Cs2Hg3Te4 (Ibam, no. 72) was studied in DFT-HSE06, where its computed band-gap energy equals 1.57 eV. Ca2PbF6 (P-6, no. 174) was studied in r²SCAN, harmonic, where its lowest Γ-point optical phonon frequency (r2SCAN, negative if imaginary) equals 42 cm-1, its highest zone-centre mode frequency from r²SCAN, neglecting LO–TO splitting equals 409 cm-1, its ω_min at cell-doubling q-points (r2SCAN, negative if imaginary) equals 30 cm-1, its frequency of the leading phonon instability in r²SCAN (negative, 0 if no mode is unstable) equals 0 cm-1, its highest phonon frequency calculated with r2SCAN equals 448 cm-1 and its phonon DOS centroid (r2SCAN) equals 219 cm-1. Within DFT-r2SCAN, Li2AgAs (P6_3/mmc, no. 194) is found to have a ρ of 4.79 g/cc, a decomposition energy ΔE_d (compound minus competing phases) of 4 meV atom⁻¹, a cohesive energy (E_coh) of 2.77 eV atom⁻¹ and a DOS at the Fermi level of 0.044 per eV per atom. Experimentally, HgSe (F-43m) has a cohesive energy of 80 kcal/mol, or 1.73 eV per atom. Experimentally, HgSe (tiemannite, F-43m) has a density of 8.239 g/cm³ (X-ray). Within DFT-PBE, HgSe (P3221) is found to have a ρ of 7.74 g/cc, a decomposition energy ΔE_d (compound minus competing phases) of 25 meV atom⁻¹ and a cohesive energy (E_coh) of 1.59 eV atom⁻¹. Within r²SCAN0, LiBaAlF6 (F-43m, no. 216) is found to have a computed band-gap energy of 11.58 eV. Na2LaBiS4 (C2, no. 5) was studied in r²SCAN+rVV10, where its heat of formation equals -1.52 eV atom⁻¹. Within r²SCANh, BaBi2HfO6 (R3) is found to have a heat of formation of -2.36 eV atom⁻¹. CuPt-ordered InGaP2 (R3m) was studied in r²SCANh, where its V/N equals 22.8 A^3/atom. In the lab, CsVOF3 (Pbam) shows a volume of 17.16 Å³/atom (150 K, diffraction). CsVOF3 (P4bm, no. 100) was studied in DFT-r2SCAN, where its V/N equals 16.3 A^3/atom. LiYb2ZnIn2 (P-6m2) was studied in DFT-r2SCAN, where its ρ equals 7.66 g/cc, its decomposition energy ΔE_d (compound minus competing phases) equals 77 meV atom⁻¹, its cohesive energy (E_coh) equals 2.40 eV atom⁻¹ and its DOS at the Fermi level equals 0.87 per eV per atom. Within DFT-PBEsol, La2MgSi2 (P4/mbm, no. 127) is found to have a total magnetic moment per atom of 0.00 μB per atom. Within DFT-r2SCAN, Sr2BN2F (P4/nmm, no. 129) is found to have a total magnetic moment per atom of 0.00 μB per atom. Within DFT-r2SCAN, BeTe (Pnma, no. 62) is found to have a total magnetic moment per atom of 0.00 μB per atom. Within DFT-r2SCAN, Cs2HfS3 (C2/m, no. 12) (no spin) is found to have a ρ of 4.97 g/cc and a cohesive energy (E_coh) of 4.37 eV atom⁻¹. As measured, MgH2 (P42/mnm) has a density of 1.44 g/cm³ and a cohesive energy of 658.3 kJ/mol (enthalpy of atomisation at 298 K). Within DFT-r2SCAN, α-MgH2 is found to have a ρ of 1.45 g/cc, a decomposition energy ΔE_d (compound minus competing phases) of -265 meV atom⁻¹ and a cohesive energy (E_coh) of 2.39 eV atom⁻¹. Within r²SCAN+rVV10, CsSbBSe3 (C2/m) is found to have a V/N of 30.4 A^3/atom.